First-principles data

Q: What does GFN1-xTB (tight binding) give for the indium aluminum nitride In3AlN4 (space group Pm) (-3% (001) biaxial strain)?
A: The mean atomic volume is 15.5 A^3/atom.

Task: estimate the r2SCAN result for the tin germanide SnGe (space group I-4m2) (2 GPa).
Answer: mean atomic volume 22.4 A^3/atom

Task: estimate the PBE result for Au (space group Fm-3m).
Answer: mean atomic volume 18.3 A^3/atom
As measured, it has a volume of 16.88 Å³/atom (293 K, diffraction).

Task: estimate the PBE+D3(BJ) result for the tin magnesium oxide SnMgO2 (space group P4mm) (3 GPa) (remark: doubtful).
Answer: a 3.835 Å and c-axis lattice parameter 4.190 Å